How well do first-principles methods describe AgNCO (R-3)?

Lattice constant a. Calculations give 16.11 Å with DFT-HSE06. Measurements give 15.427 Å (trigonal, single crystal, X-ray diffraction).

Lattice constant c. Calculations give 5.76 Å with DFT-HSE06. In the lab it is 5.726 Å (trigonal, single crystal, X-ray diffraction) and 5.713 Å (diffraction).